DFT results

At the r2SCAN level, a neutral vacant Al site in Ta3Ru2Al in P4/mmm, tetragonal (24-atom cell) shows an electronic density of states near the Fermi level (within about 0.4 eV) of 0.617 states/eV per atom.
At the PBEsol level, a neutral P vacancy in CaFeIrP2 in I-4m2 (25-atom cell) shows an electronic density of states near the Fermi level (within about 0.4 eV) of 0.516 states/eV per atom.
At the PBEsol+SOC level, Mg2NiS2O2 in Cmmm, orthorhombic shows an electronic density of states near the Fermi level (within about 0.4 eV) of 0.325 states/eV per atom, a highest spin magnetic moment among all atomic sites of 0.548 Bohr magnetons and a maximum absolute site-resolved orbital moment m_orb of 0.067 Bohr magnetons.
At the r2SCAN level, YTiIr2Al in I-4m2 shows an electronic density of states near the Fermi level (within about 0.4 eV) of 0.689 states/eV per atom.
At the LAK level, Ir-site Pd (site 1 of 2) in Ti6Ir7Al16 in Fm-3m, cubic (1 in 7) shows an electronic density of states near the Fermi level (within about 0.4 eV) of 0.423 states/eV per atom.
At the PBEsol level, WPt2Al4 in C2/m shows an electronic density of states near the Fermi level (within about 0.4 eV) of 0.617 states/eV per atom.
According to PBEsol, Sn substituting for Ta in TaNb2Ge6 in C222 (1 in 4) has an electronic density of states near the Fermi level (within about 0.4 eV) of 0.382 states/eV per atom.
At the LDA level, TaCoSi in Pnma, orthorhombic shows an electronic density of states near the Fermi level (within about 0.4 eV) of 0.468 states/eV per atom.
At the HSE06 level, Ag3BiSe4 in Pmn2_1, orthorhombic shows an electronic density of states near the Fermi level (within about 0.4 eV) of 0.220 states/eV per atom.
According to OFR2, FeB in Pnma, orthorhombic has an electronic density of states near the Fermi level (within about 0.4 eV) of 0.733 states/eV per atom, a degree of spin polarisation around E_F of -60.99 % and a highest spin magnetic moment among all atomic sites of 1.234 Bohr magnetons. Experimentally, FeB (Pnma) has an ordered moment of 1.1 μB (for Fe, 4 K, magnetisation).
At the BEEF-vdW level, Mg2PdAu3Zn10 in Cm, monoclinic shows an electronic density of states near the Fermi level (within about 0.4 eV) of 0.283 states/eV per atom.
According to PBEsol, Zn2V3O8 in C2/m, monoclinic has an electronic density of states near the Fermi level (within about 0.4 eV) of 0.468 states/eV per atom, a degree of spin polarisation around E_F of 48.11 % and a highest spin magnetic moment among all atomic sites of 0.734 Bohr magnetons.
At the HSE06 level, Au-site Ta in L12-ordered Au3Cu (1 in 24) shows an electronic density of states near the Fermi level (within about 0.4 eV) of 0.306 states/eV per atom.
According to PBEsol, vanadium-site Fe in D022 VAl3 (20% Fe) has an electronic density of states near the Fermi level (within about 0.4 eV) of 0.384 states/eV per atom, a degree of spin polarisation around E_F of -14.14 %, a net μ_spin per cell of 1.754 Bohr magnetons and a highest spin magnetic moment among all atomic sites of 1.548 Bohr magnetons.
According to r2SCAN+SOC, Zn-site Ni in HfZn3Ga3 in R-3m, rhombohedral (8.33% Ni) has an electronic density of states near the Fermi level (within about 0.4 eV) of 0.356 states/eV per atom.
At the r2SCAN level, Pb substituting for Nb in Nb3Ir in Pm-3n (1 in 24) shows an electronic density of states near the Fermi level (within about 0.4 eV) of 0.664 states/eV per atom.
According to r2SCAN, N-site P (site 3 of 3) in Ti6CN5 in P-3m1, trigonal (1 in 20) has an electronic density of states near the Fermi level (within about 0.4 eV) of 0.375 states/eV per atom.
According to optB88-vdW, Pt-site Ir in PtPd3 in P-6m2, hexagonal (1 in 9) has an electronic density of states near the Fermi level (within about 0.4 eV) of 1.691 states/eV per atom.
According to PBEsol, a neutral Ga vacancy (site 1 of 4) in MgIn2Ga9 in P4/mmm (24-atom cell) has an electronic density of states near the Fermi level (within about 0.4 eV) of 0.396 states/eV per atom.
At the r2SCAN+D3(BJ)-ATM level, Mg-site Ca (site 3 of 3) in Mg5In in C2/m, monoclinic (1 in 45) (remark: doubtful) shows an electronic density of states near the Fermi level (within about 0.4 eV) of 0.369 states/eV per atom.
At the LDA level, Au substituting for Pd (14-fold site) in Pd3B in Pnma (1 in 24) shows an electronic density of states near the Fermi level (within about 0.4 eV) of 0.390 states/eV per atom.
According to r2SCAN, Pd12Sn3Bi in P4/mmm, tetragonal has an electronic density of states near the Fermi level (within about 0.4 eV) of 0.289 states/eV per atom.
At the PBEsol level, Li substituting for Cu (4-fold site) in Cu4O3 in I41/amd (1 in 16) (remark: doubtful: it relaxed to a cell whose proportions differ from the given one's by over 8%) shows an electronic density of states near the Fermi level (within about 0.4 eV) of 0.384 states/eV per atom, a degree of spin polarisation around E_F of -0.70 %, a net μ_spin per cell of 1.358 Bohr magnetons and a highest spin magnetic moment among all atomic sites of 0.350 Bohr magnetons.
At the HSE06 level, a neutral vacant O site in SrCuTeO6 in P312, trigonal (27-atom cell) shows an electronic density of states near the Fermi level (within about 0.4 eV) of 0.003 states/eV per atom, a net μ_spin per cell of 3 Bohr magnetons and a highest spin magnetic moment among all atomic sites of 1.093 Bohr magnetons.